{"compound": "orthorhombic Zr2HfN3", "space_group": "Immm", "method": "PBEsol", "E_f [eV per atom]": -2.0}
{"compound": "tetragonal V2CN", "space_group": "P4/mmm", "system": "(110) facet, film 4.1 angstroms in thickness", "method": "PBE", "electronic density of states near the Fermi level (within about 0.2 eV) [states/eV per atom]": 1.022}
{"compound": "Al", "space_group": "Fm-3m", "system": "(001) surface, 16.1 Å film", "observed": "Al (Fm-3m): mean surface energy 1.1 J/m² (300 K, approximate)", "method": "EAM (force field)", "surface energy per unit area [J/m²]": 0.9}
{"compound": "tetragonal CdBaSbF", "space_group": "P4/nmm", "system": "(100) facet, film 9.1 angstroms in thickness", "method": "RPBE", "E_vac − E_CBM [eV]": 2.2}
{"compound": "orthorhombic PdPtSi2", "space_group": "Pmc2_1", "system": "Bi-for-Si substitution (BiSi) (next to 4 Pd, 2 Pt and 2 Si), site fraction 1/16", "method": "rev-vdW-DF2", "electronic density of states near the Fermi level (within about 0.4 eV) [states/eV per atom]": 0.276}
{"compound": "VTiSi2", "space_group": "Cmmm", "method": "PBEsol", "volume [Å3/atom]": 13}
{"compound": "WMoSTe3", "space_group": "Pmc21", "method": "rev-vdW-DF2", "cell parameter a [Å]": 3.437, "unit-cell parameter b [Å]": 5.943, "lattice constant c [Å]": 13.97, "density [g cm⁻³]": 8.082, "nearest-neighbor distance averaged over all atoms [Å]": 2.575, "mean interlayer d-spacing [Å]": 6.988}
{"compound": "Ba3PbS4O12", "space_group": "Pm", "method": "optB88-vdW", "remark": "doubtful: it includes the strain energy of another functional's geometry", "E_f [eV per atom]": -2.2}
{"compound": "monoclinic Nb3Zr2CN4", "space_group": "Cm", "method": "PBEsol", "cell parameter a [Å]": 10.49, "unit-cell parameter b [Å]": 3.157, "lattice constant c [Å]": 7.762}
{"compound": "hexagonal CuBi", "space_group": "P6_3/mmc", "method": "PBE", "cell parameter a [Å]": 4.421, "lattice constant c [Å]": 5.189, "density [g cm⁻³]": 10.31, "nearest-neighbor distance averaged over all atoms [Å]": 2.729, "shortest interatomic contact [Å]": 2.595}
{"compound": "monoclinic Hf3Si3N8", "space_group": "C2", "method": "PBEsol", "remark": "doubtful", "hole eff. mass (directional harmonic avg.) [m_0]": 1.330}
{"compound": "monoclinic WNbS2Se2", "space_group": "Pm", "method": "LDA", "electronic density of states near the Fermi level (within about 0.4 eV) [states/eV per atom]": 0.384}
{"compound": "caesium iodide", "system": "(110)-oriented film, ~11 Å thick, outermost Cs replaced by Rb", "method": "LDA", "E_vac − E_VBM [eV]": 5.5}
{"compound": "Ti2ZnSn", "space_group": "Pmmm", "system": "(110) surface, 7.1 Å film", "method": "PBEsol", "E_vac − EF [eV]": 4.2}
{"compound": "rhombohedral CrAl3Cd2S8", "space_group": "R-3m", "method": "PET-OMat-S (machine-learned potential)", "transverse sound velocity vt of the polycrystalline aggregate [km s⁻¹]": 2.875, "Debye characteristic temperature from elastic data [K]": 354.9}
{"compound": "rhombohedral bismuth antimonide", "space_group": "R3m", "system": "(11-20) facet, film 6.7 angstroms in thickness", "method": "PBEsol+D3", "E_vac − E_VBM [eV]": 4.6}
{"compound": "rhombohedral Re4As6S3", "space_group": "R3m", "system": "vanadium-for-Re substitution (next to 3 As, 3 Re and 3 S), site fraction 1/8", "method": "PBE", "remark": "doubtful: it includes the strain energy of another functional's geometry", "substitutional energy [eV]": -0.2}
{"compound": "rhombohedral NiCoSi4", "space_group": "R-3m", "method": "PBEsol", "volume [Å3/atom]": 13}
{"compound": "wurtzite silver(I) bromide", "system": "(11-20) facet, film 4.4 angstroms in thickness", "method": "PBEsol", "nearest-neighbor distance averaged over all atoms [Å]": 2.571, "distance between the top and bottom atomic planes of the slab [Å]": 2.542, "shortest interatomic contact [Å]": 2.571}
{"compound": "hexagonal boron nitride", "space_group": "P-6m2", "system": "neutral vacant B site (VB) (site 2 of 2), supercell size: 36 atoms", "observed": "undoped BN (P-6m2): optical gap 6.04 eV (deep-UV cryogenic micro-photoluminescence of the exciton)", "method": "B3LYP", "calculated maximum bandgap in the neighbourhood of the Fermi energy [eV]": 4.334, "calculated occupied-unoccupied gap [eV]": 0.000}
{"compound": "ReSTe", "space_group": "I-4m2", "system": "neutral Te interstitial, 24-atom cell, from the pure elements", "method": "LAK", "remark": "doubtful: it includes the strain energy of another functional's geometry", "E_f [eV]": 6.6}
{"compound": "hexagonal WTiCP", "space_group": "P-6m2", "system": "O-for-P substitution (OP) (next to 6 Ti), site fraction 1/8", "method": "PBE", "substitutional energy [eV]": -1.5}
{"compound": "W3MoSe8", "space_group": "P-6m2", "system": "neutral Se-on-W antisite (site 2 of 2), 36-atom cell, from the pure elements", "method": "PET-MAD-S 1.6 (machine-learned potential)", "remark": "doubtful: it includes the strain energy of another functional's geometry", "E_f [eV]": 4.8}
{"compound": "copper", "system": "(311) facet, film 17.0 angstroms in thickness", "observed": "bulk Cu (Fm-3m): band gap 0 eV (a metal, no gap)", "method": "LDA", "calculated energy gap [eV]": 0.0}
{"compound": "orthorhombic PtHfSi2", "space_group": "Pmn2_1", "system": "(100) facet, film 4.1 angstroms in thickness", "method": "AM05", "E_vac − EF [eV]": 4.4}
{"compound": "trigonal TiHfTe4", "space_group": "P-3m1", "system": "neutral Ti-on-Te antisite (TiTe) (next to 3 Hf), supercell size: 24 atoms", "method": "PBE+D3(BJ)", "electronic density of states near the Fermi level (within about 0.4 eV) [states/eV per atom]": 0.618}
{"compound": "monoclinic AlInN2", "space_group": "Cm", "method": "PET-MAD-S 1.6+D3(BJ) (machine-learned potential)", "E_f [eV per atom]": -0.9}
{"compound": "TiV3Al2C2", "space_group": "P3m1", "system": "Cd substituting for Al (next to 6 Al and 6 V), 1 in 8", "method": "r²SCAN+SOC", "remark": "doubtful: it includes the strain energy of another functional's geometry", "substitutional energy [eV]": 1.1}
{"compound": "monoclinic Al4GeO8", "space_group": "C2/m", "system": "(001) facet, film 22.8 angstroms in thickness", "method": "PBE", "calculated direct band gap [eV]": 1.951}
{"compound": "monoclinic FeKSe2", "space_group": "C2/c", "system": "(001) facet, film 5.2 angstroms in thickness", "method": "LDA", "remark": "not the ground state", "electronic density of states near the Fermi level (within about 0.2 eV) [states/eV per atom]": 0.816, "spin polarization near EF [%]": -50.90, "largest atomic spin magnetic moment [μB]": 2.286}
{"compound": "monoclinic NiPd2CoGe4", "space_group": "Pm", "method": "r²SCAN", "electronic density of states near the Fermi level (within about 0.4 eV) [states/eV per atom]": 0.327}
{"compound": "orthorhombic Pd2CoMn", "space_group": "Pmmm", "method": "PET-OMat-S (machine-learned potential)", "remark": "without LO-TO splitting", "ω_max(Γ) [cm^-1]": 216}